r²SCAN gives C15 Pt<sub>2</sub>Ca (Fd-3m, cubic) a lowest Γ-point phonon frequency excluding acoustic modes (imaginary reported as negative) of 71.27 1/cm.
LDA predicts that SrCaO2 (R-3m) (+2.4% uniaxial strain along [0001]) (remark: doubtful: the differences between the cells may be largely numerical noise or rounding) has a m<sub>h</sub>* (harmonic average over directions) of 0.828 m_e.
PBEsol gives ZnHg<sub>4</sub>CdSe<sub>6</sub> (Cm, monoclinic) a mean distance between the selenium site and the 4 closest atoms of 2.617 Å.
LDA (VWN) gives Pb<sub>2</sub>SSe (Pmmn, orthorhombic) (remark: doubtful) an electron band mass of 0.13 m_e.
LDA predicts that AlInCu<sub>2</sub>O<sub>4</sub> (P-3m1, trigonal) has a ΔH<sub>f</sub> of -1.70 eV/atom.
HSE06@PBE predicts that GaBNP (P-6m2, hexagonal) (+1.2% biaxial strain in the (0001) plane) has a computed band-gap energy of 0.65 eV.
In experiments on unstrained Al2BaB2O7 (R32), the optical gap is 6.19 eV. revPBE+D3 gives Al<sub>2</sub>BaB<sub>2</sub>O<sub>7</sub> (R32, rhombohedral) (-1.5% biaxial strain in the (0001) plane) a computed band-gap energy of 4.99 eV.
PBE predicts that Mo<sub>2</sub>TaN<sub>3</sub> (C2/m, monoclinic) (at 7.5 GPa) has an electronic density of states near the Fermi level (within about 0.4 eV) of 0.583 states/eV per atom.
r²SCAN gives Zn3S2Se (P3m1) (P3m1 order with 33% unlike pairs) a V/N of 20.6 Å3/atom.
PBEsol gives GaIn<sub>2</sub>N<sub>3</sub> (Cmc2<sub>1</sub>, orthorhombic) (on the lattice of In2AlN3) an average distance from each atom to its closest neighbor of 1.999 Å and a mean distance between the gallium site and the 4 closest atoms of 1.933 Å.
AM05 predicts that NiPd (P-6m2, hexagonal) has a total magnetic moment per atom of 0.55 μB per atom.
r²SCAN gives AlBiO<sub>3</sub> (R3m, rhombohedral) (+3% biaxial strain in the (0001) plane) an electron band mass of 0.35 m_e.
When TiCaO3 (Pnma) is measured, the band gap is 3.5 eV (powder). LDA predicts that TiCaO<sub>3</sub> (Imma, orthorhombic) has a computed band-gap energy of 2.16 eV.
LDA predicts that Al2NP (P3m1) has a K<sub>0</sub> of 122 GPa.
PBEsol predicts that LuBiGa2O6 (P-3m1) has a V/N of 12.5 Å3/atom.
PBE predicts that a sheet of WMoO6 (-1.5% biaxial strain in its plane) has an average in-plane stress (tensile positive) of -4.086 N/m.